CsLiSnS2 (space group C2/m) by HSE06 → calculated band-gap energy 2.07 eV
In<sub>5</sub>Ga<sub>2</sub>P<sub>5</sub>As<sub>2</sub> (space group R3m, no. 160) by evGW0@r2SCAN → calculated band-gap energy 1.02 eV
Si3GeSn2 (space group I-4m2) by HSE06 → calculated band-gap energy 0.86 eV
Sc<sub>4</sub>BiSb<sub>3</sub> (space group Cmmm, no. 65) by PBEsol → calculated band-gap energy 0.00 eV
Ca2AgIn (space group P4/mmm) by rev-vdW-DF2 → calculated band-gap energy 0.00 eV
W5Mo (space group P4/mmm) by AM05 → calculated band-gap energy 0.00 eV
ReRh<sub>2</sub> (space group Cmcm, no. 63) by HSE06 → calculated band-gap energy 0.00 eV
CaAl<sub>2</sub>Se<sub>4</sub> (space group I422, no. 97) by PBEsol → calculated band-gap energy 2.60 eV
PbZn<sub>3</sub>Se<sub>4</sub> (space group P-43m, no. 215), at the lattice parameters of PbZn<sub>3</sub>S<sub>4</sub> by r2SCAN+rVV10+SOC → calculated band-gap energy 0.36 eV
2H-SnS<sub>2</sub> by HSE06+D3(BJ) → calculated band-gap energy 2.34 eV [measured: band gap = 2.3 eV (hexagonal)]
Ca<sub>2</sub>PtNiGe<sub>2</sub> (space group P-4m2, no. 115) by HSE06 → calculated band-gap energy 0.00 eV
Ba<sub>2</sub>Ca<sub>2</sub>SiGeSe<sub>8</sub> (space group Pm, no. 6), at the lattice parameters of Ba<sub>2</sub>Ca<sub>2</sub>SiGeS<sub>8</sub> by GAM → calculated band-gap energy 1.77 eV
Sc<sub>3</sub>SbSe<sub>2</sub>Te<sub>4</sub> (space group R3m, no. 160) by r2SCAN+D3(BJ) → calculated band-gap energy 0.36 eV
ZrGeSb (space group P4/nmm, no. 129), uniaxially strained by +2% along [001] by PBEsol → calculated band-gap energy 0.00 eV
Pd2Te (space group P63/mmc) by AM05 → calculated band-gap energy 0.00 eV
CoCuPd8 (space group Cmmm) by HSEsol → calculated band-gap energy 0.00 eV
famatinite InGa<sub>3</sub>As<sub>4</sub>, under an applied pressure of 6 GPa by DD-PBE0 → calculated band-gap energy 1.13 eV [measured: In0.25Ga0.75As (alloy, F-43m): band gap = 1.18 eV (film, strained on GaAs, optical measurement)]
TaW<sub>3</sub>Ru<sub>2</sub> (space group Cmmm, no. 65), at the lattice parameters of TaW<sub>3</sub>Ag<sub>2</sub> by LDA → calculated band-gap energy 0.00 eV
Mn<sub>4</sub>Co<sub>3</sub>Ni (space group P4/mmm, no. 123) by r²SCAN → calculated band-gap energy 0.00 eV
PdSe<sub>2</sub>F (space group C222<sub>1</sub>, no. 20) by PBEsol+DMFT → calculated band-gap energy 0.00 eV
TiRh<sub>3</sub> (space group Pm-3m, no. 221), uniaxially strained by +3% along [111] by HSE06 → calculated band-gap energy 0.00 eV [measured: unstrained TiRh3 (Pm-3m): band gap = 0 eV (a metal, no gap)]
Ba2SrV2O8 (space group R-3m) by HSE06 → calculated band-gap energy 5.48 eV
Cd<sub>3</sub>HgS<sub>2</sub>Te<sub>2</sub> (space group R3m, no. 160) by PBEsol+D3(BJ) → calculated band-gap energy 0.00 eV
wurtzite GaP, under an applied pressure of 2 GPa by GW (G0W0 from PBE) → calculated band-gap energy 2.10 eV [measured: GaP (wurtzite, P63mc): band gap = 2.13 eV (nanostructure, 4 K)]